Crystal  Space group  System  experiment  Method  Remark  Result
Hg3AsS4Cl  P6_3mc, hexagonal  -  optical gap = 2.41 eV (taken as an indirect gap, at room temperature, from a Tauc plot of absorption, on a single crystal)  G0W0 with spin-orbit coupling  -  calculated band-gap energy 2.51 eV
TaW4Pt7  C2, monoclinic  -  -  r2SCAN  -  net magnetic moment μ 0.00 μB/atom
ArHgXe34  P-6m2  (10-12) surface  -  r²SCAN+rVV10  -  surface energy per unit area 0.07 J/m^2
fayalite (Fe2SiO4)  -  -  shear modulus = 50.9 GPa (ultrasonic resonance), Young's modulus = 141 GPa (296 K, from the bulk modulus and Poisson's ratio measured by Chung)  r²SCAN+U  -  modulus of rigidity 46 GPa; Young's modulus of elasticity 124 GPa
(0001) Ba9Pd6O2 surface  R-3, rhombohedral  -  -  r2SCAN  -  surface energy per unit area 0.45 J/m^2
FeBe2  P63/mmc  (0001) surface  -  r2SCAN  on the Fe side of (0001), with the saddle 0.20 eV below the gas  dissociative adsorption barrier of gas-phase N2 (r2SCAN) 0.00 eV
TlTiSbO6  P312, trigonal  -  -  r2SCAN  -  D_calc 7.07 g/cm3; decomposition energy ΔEd (compound minus competing phases) 31 meV/atom; E_coh 4.84 eV per atom
Ca2FeAlO5  P2_1/m, monoclinic  -  Ca2FeAlO5 (Ima2): Young's modulus = 125 GPa  r²SCAN+U  -  modulus of rigidity 74 GPa; Young's modulus of elasticity 190 GPa
(103) ordered RhIn0.5Ga0.5 surface  P4/mmm, tetragonal  -  -  r²SCAN+rVV10  -  vacuum work function 4.64 eV
NaAlSe2  I4/mcm, tetragonal  -  -  r2SCAN  -  calculated direct gap Eg^dir 3.28 eV
Li8Sr3Ca3CuP3N12  P2_1, monoclinic  -  -  an estimate of Ce³⁺'s light (r²SCAN+U ΔSCF and a learned potential's force constants, scaled to measurement)  -  estimated photon energy of 5d → 4f emission from trivalent cerium 1.23 eV
NiTi4Te8  P3m1  (0001) surface, slab: large  -  BEEF-vdW, on RPBE's structures  -  ΔE_ads of Cl* (DFT, BEEF-vdW) 0.30 eV
KGaSe2  I4/mcm, tetragonal  -  -  evGW0 from r²SCAN  -  minimum direct band gap (evGW0) 4.12 eV
Mn4Pd9In3  I4/mmm, tetragonal  -  -  r2SCAN  -  V/N 15.9 A^3/atom
MnBr3  Fddd, orthorhombic  -  -  r²SCAN+rVV10  -  calculated band-gap energy 0.16 eV
CaZrP2  P-3m1, trigonal  -  -  r2SCAN  -  net magnetic moment μ 0.00 μB/atom
ZnAlTaO5  Cc, monoclinic  -  -  r2SCAN  -  V/N 10.3 A^3/atom
InTaS2  P-6m2  -  -  r²SCAN+rVV10  -  D_calc 7.28 g/cm3; decomposition energy ΔEd (compound minus competing phases) -39 meV/atom; E_coh 5.27 eV per atom; D(EF) 0.33 per eV per atom
Li8Ga3C18  P3m1, trigonal  -  -  r²SCAN+rVV10  -  ΔEf -0.09 eV per atom
In32GeBi30Te  Cm, monoclinic  -  -  r²SCAN+rVV10  -  D_calc 8.67 g/cm3; decomposition energy ΔEd (compound minus competing phases) 26 meV/atom; E_coh 2.64 eV per atom; D(EF) 0.24 per eV per atom
K2InCr2VS8  C2/m, monoclinic  -  -  r2SCAN  the magnetic order is undecided  net magnetic moment μ 0.43 μB/atom
(130) Mo3Ge2Si4 surface  Immm, orthorhombic  -  -  r2SCAN  -  vacuum work function 4.14 eV
BaSrRu4As4  P4/mmm  (001) surface, another cut  -  r2SCAN  -  surface energy per unit area 0.90 J/m^2
CsRuIr2As3  C2, monoclinic  -  -  r2SCAN  -  V/N 26.3 A^3/atom